How well do first-principles methods describe orthorhombic PdSe2?

Volume. Calculations give 24.81 Å³/atom with PBE0, 25.87 Å³/atom with vdW-DF2, 19.4 Å³/atom with GGA-PBEsol, 22.89 Å³/atom with MS2, 18.86 Å³/atom with DFT-LDA, 22.51 Å³/atom with AM05, 20.02 Å³/atom with vdW-DF3-opt2, 22.24 Å³/atom with HSEsol, 23.09 Å³/atom with r2SCAN meta-GGA, 24.36 Å³/atom with BEEF-vdW, 19.69 Å³/atom with PBE+D3, 25.03 Å³/atom with HSE06 hybrid DFT, 24.87 Å³/atom with GGA-PBE and 20.86 Å³/atom with HSE06+D3. In the lab it is 21.20 Å³/atom (diffraction).

Band gap. Calculations give 2.22 eV with PBE0, 0.62 eV with LAK, 0.84 eV with G₀W₀@r²SCAN, on the r²SCAN structure, 0.54 eV with GGA-PBE, 1.79 eV with r²SCAN0, on the r²SCAN structure, 0.28 eV with r²SCAN-L, 0.57 eV with r²SCAN with its own U and V, on the r²SCAN+rVV10 structure, 0.36 eV with r2SCAN meta-GGA, 0.12 eV with LAK, on the r²SCAN+rVV10 structure, 0.00 eV with GGA-PBEsol, 0.56 eV with HSE06 hybrid DFT, 0.00 eV with DFT-LDA, 0.24 eV with mTASK, on the r²SCAN+rVV10 structure and 0.96 eV with QSGW with the vertex, on the r²SCAN structure. Measurements give 0.4 eV (distorted pyrite-type orthorhombic) and 0.49 eV (layered pentagonal, 300 K, photoconductor spectral response).

Highest zone-center phonon (calculated without LO-TO splitting). Calculations give 195 cm⁻¹ with DFT-LDA, 270 cm⁻¹ with MS2, 191 cm⁻¹ with PET-OMAD, harmonic, on a structure that the potential relaxed and DFT didn't, 286 cm⁻¹ with PBE0, 266 cm⁻¹ with r²SCAN+rVV10, harmonic, 266 cm⁻¹ with r2SCAN meta-GGA, 269 cm⁻¹ with r²SCAN+D3, 254 cm⁻¹ with PET-OMat, harmonic, on a structure that the potential relaxed and DFT didn't, 253 cm⁻¹ with GGA-PBE, 193 cm⁻¹ with vdW-DF-cx, 243 cm⁻¹ with optB88-vdW, 285 cm⁻¹ with HSE06 hybrid DFT, 288 cm⁻¹ with HSEsol and 196 cm⁻¹ with GGA-PBEsol. In the lab it is 271.5 cm⁻¹ (orthorhombic puckered pentagonal layered, 300 K, Raman).

Density. Calculations give 6.59 g/cm³ with optB88-vdW, 6.34 g/cm³ with r2SCAN meta-GGA, 6.69 g/cm³ with r²SCAN+rVV10, 7.02 g/cm³ with HSE06+D3, 6.904 g/cm³ with rVV10 and 7.13 g/cm³ with GGA-PBE. In the lab it is 6.77 g/cm³ (distorted pyrite-type orthorhombic).